DFT (r2SCAN) gives half-Heusler TiPtSn in F-43m a calculated smallest direct gap of 1.670 eV. PW91 predicts that cubic boron nitride in F-43m ((111) plane strained biaxially by +1%, remaining dimensions unchanged) has a calculated smallest direct gap of 8.621 eV. As measured, BN (hexagonal (h-BN), P63/mmc) has a smallest direct gap of 6.45 eV (film, doped, 300 K, photocurrent excitation spectroscopy). DFT (r2SCAN) predicts that AlB2-type vanadium diboride (at a pressure of 15 GPa) has a density of states within about 0.2 eV of the Fermi level of 0.354 states/eV per atom and a mean Fermi velocity of 5.445 10⁵ m/s. DFT (PBEsol) predicts that Nowotny–Juza LiCdN has a lowest optical phonon at the zone centre (negative if imaginary) of 299.2 cm⁻¹. DFT (r2SCAN) predicts that orthorhombic HfTaSi in Ima2 has a density of states within about 0.2 eV of the Fermi level of 0.496 states/eV per atom. DFT (PBE) gives β-brass (CuZn) a volume of 13.1 Å³ per atom. Experimentally, CuZn (Pm-3m) has a volume of 12.77 Å³/atom (diffraction). PW91 predicts that rutile-type iridium oxide (biaxial ε_∥ = +0.8%, (001) plane) has a density of states within about 0.2 eV of the Fermi level of 0.486 states/eV per atom. rev-vdW-DF2 gives ScCuS2 in P3m1 (+1.6% uniaxial strain along [0001]) a mean electron mass of 0.72 electron masses.